DFT results

[r²SCAN+rVV10] KAsSe2 (space group Cc, No. 9): energy of formation = -0.71 eV per atom
[PBEsol] L12 Cu3Au (space group Pm-3m): energy of formation = -0.04 eV per atom [experiment: formation enthalpy = -29 kJ/mol (320 K)]
[r2SCAN] ZrAu2 (space group I4/mmm, No. 139): energy of formation = -0.64 eV per atom
[SCAN] MnSO4 (space group Cmcm, No. 63): energy of formation = -1.73 eV per atom [experiment: formation enthalpy = -1064 kJ/mol (298 K)]
[HSE06] In4Te3 (space group Pnnm): energy of formation = -0.37 eV per atom [experiment: formation enthalpy = -235.5 kJ/mol (powder, 298.15 K, bomb calorimetry of the reaction with Te to InTe)]
[r²SCANh] KSb5S8 (space group Pc, No. 7): energy of formation = -0.48 eV per atom
[revTPSS] filled skutterudite CeRu4P12: energy of formation = -0.68 eV per atom
[LDA] Cd2SnO4 (space group Pbam): energy of formation = -1.60 eV per atom
[PBE] monazite LaPO4: energy of formation = -3.01 eV per atom [experiment: formation enthalpy = -1994 kJ/mol (powder, 298 K, oxide melt solution calorimetry)]
[LAK] mullite-type Bi2Fe4O9: energy of formation = -1.69 eV per atom
[vdW-DF3-opt2] Rb2Zn3(SeO3)4 (space group P2_1/c, No. 14): energy of formation = -1.32 eV per atom
[BLYP] CsSmCdSe3 (space group Cmcm): energy of formation = -1.42 eV per atom
[LAK] L12-ordered Fe3Pt: energy of formation = -0.20 eV per atom
[RPBE] Cs2Hg3S4 (space group Ibam, No. 72): energy of formation = -0.47 eV per atom
[r²SCAN, corrected for spin-orbit coupling] Tl2O (space group R-3m): energy of formation = -0.59 eV per atom [experiment: formation enthalpy = -175 kJ/mol (298 K)]
[r²SCAN+rVV10, corrected for spin-orbit coupling] TlAsS2 (space group P21/c): energy of formation = -0.29 eV per atom